Computed values

Q: What does PET-MAD-S 1.6 (machine-learned potential) give for CuPt-ordered In2AsSb (space group R3m)?
A: The volume per atom is 31.6 Å³ per atom.

As measured, Ta (Im-3m) has a volume of 18.01 Å³/atom (diffraction).
Task: estimate the DFT-PBEsol result for body-centered cubic Ta.
Answer: volume per atom 17.7 Å³ per atom

Task: estimate the EAM (force field) result for cubic NiCu2Al (space group F-43m).
Answer: volume per atom 13.0 Å³ per atom

Q: What does PET-OMAD-S (machine-learned potential) give for tetragonal SrCa2La (space group P4/mmm)?
A: The volume per atom is 40.8 Å³ per atom.

Q: What does SevenNet-0 (machine-learned potential) give for MgCdZn6O8 (space group Cm)?
A: The volume per atom is 12.9 Å³ per atom.

Task: estimate the PET-OMat-S (machine-learned potential) result for tetragonal Cd2Al5 (space group I4/mmm).
Answer: volume per atom 18.6 Å³ per atom

Q: What does vdW-DF-cx give for tetragonal spinel Cu2GeO4?
A: The volume per atom is 10.8 Å³ per atom.

Experimentally, WCo3 (P63/mmc) has a volume of 11.69 Å³/atom (diffraction).
Q: What does PET-OMat-S (machine-learned potential) give for D019 WCo3?
A: The volume per atom is 11.5 Å³ per atom.

Task: estimate the MACE-MPA-0 (machine-learned potential) result for trigonal Tl9Sb2AsS9 (space group P3m1).
Answer: volume per atom 30.0 Å³ per atom

Task: estimate the PET-OMAD-S (machine-learned potential) result for tetragonal Zr2PtCu (space group P4/mmm) (remark: doubtful: it relaxed to a cell whose proportions differ from the given one's by over 8%).
Answer: volume per atom 17.4 Å³ per atom

Task: estimate the PW91 result for rhombohedral ordered In0.5Al1.5O3 (space group R3).
Answer: volume per atom 9.7 Å³ per atom

Q: What does CHGNet 0.3.0 (machine-learned potential) give for cubic ordered Sn0.375Ge0.625 (space group P-43m)?
A: The volume per atom is 28.7 Å³ per atom.